CuAu-type LiBi, +2.4% strain applied along the [100] axis; r2SCAN (remark: doubtful: the k-mesh, or the interpolation on it, may be too coarse); E$_{strained}$ − E$_{unstrained}$ -1.876 meV per atom; uniaxial stress (tension positive) 0.022 GPa
M'-DyTaO$_4$; CHGNet 0.3.0 (machine-learned potential) (remark: not the ground state); mean atomic volume 13 Å^3/atom [measured: volume = 12.36 Å³/atom (diffraction)]
tetragonal Pb$_2$ZrTiO$_6$ [P4/mmm]; PBE0; calculated bandgap 3.6 eV
TlInS$_2$-III, (11$\bar{2}$0) plane strained biaxially by +2%, remaining dimensions unchanged; PBEsol; E$_{strained}$ − E$_{unstrained}$ 6.010 meV per atom; direction-averaged in-plane stress σ$_{ip}$ (positive for tension) 2.263 GPa